Simulation summary

At the DFT (PBEsol) level, Sn3CuAu2 (space group R-3c) shows a lowest zone-centre optic mode frequency (negative when imaginary) of 44.82 cm⁻¹.

Experiment gives C14H16N2O6 (P-1) at ambient pressure a volume of 9.51 Å³/atom (298 K, diffraction). According to HSE06+D3(BJ), C14H16N2O6 (space group P-1) (at 8 GPa) has a mean atomic volume of 6.8 A^3/atom.